According to DFT-HSE06, Bi$_{4}$Se$_{3}$Te$_{3}$ (Cm) has a calculated largest energy gap near the Fermi level of 0.499 eV and a calculated energy gap between occupied and unoccupied states of 0.499 eV.
At the DFT (LDA) level, TaNbW$_{2}$S$_{8}$ (P1) shows a density of electronic states g(E) within roughly 0.4 eV on either side of the Fermi level of 0.419 states/eV per atom.
According to PBE+D3, a neutral indium-on-selenium antisite defect in a sheet of In$_{2}$SeS (36-atom cell) (remark: doubtful) has a total spin moment per cell of 0.499 μ_B and a max. atomic spin moment m$_{s}$ of 0.081 μ_B.
According to DFT-PBE, molybdenum on a lattice site in W (wolfram) (Im$\bar{3}$m) (1 in 32) has a density of electronic states g(E) within roughly 0.4 eV on either side of the Fermi level of 0.474 states/eV per atom.
According to DFT-HSE06, a Cs$_{2}$CdF$_{4}$(001) slab (I4/mmm) (7.4 Å film) has a calculated minimum direct band gap of 6.492 eV.
At the DFT (LDA) level, a (10-10) film of Ti (about 13 Å thick, with Al for the outermost Ti) shows an E$_{vac}$ − E$_{F}$ of 4.8 eV.
According to DFT-r2SCAN, a Hf$_{4}$PdCd(100) slab (C2/m) (17.8 Å film) has an E$_{vac}$ − E$_{F}$ of 4.0 eV.
According to optB88-vdW, Ni$_{23}$B$_{6}$ (Fm$\bar{3}$m) (remark: doubtful) has a density of electronic states g(E) within roughly 0.4 eV on either side of the Fermi level of 1.067 states/eV per atom and a spin polarization near the Fermi level of -14.73 %.
At the HSE06@PBE level, a (100) slab of stishovite (silicon dioxide) (P4$_{2}$/mnm) (16.9 Å film) shows a VBM depth below vacuum of 9.9 eV. Experiment gives SiO2 (amorphous) an ionisation energy of 9.4 eV.
According to PET-OMat-S+D3(BJ) (machine-learned potential), CdSbS$_{2}$Cl (Pnma) has an atomic volume of 23 Å³/atom. As measured, CdSbS2Cl (Pnma) has a volume of 23.80 Å³/atom (293 K, diffraction).
According to PBE+D3, InGa$_{2}$Al$_{3}$N$_{6}$ (P31m) has an atomic volume of 12 Å³/atom.
According to DFT-PBE, Ni3Sn2Sb2 (C2/m) has a density of electronic states g(E) within roughly 0.2 eV on either side of the Fermi level of 0.396 states/eV per atom.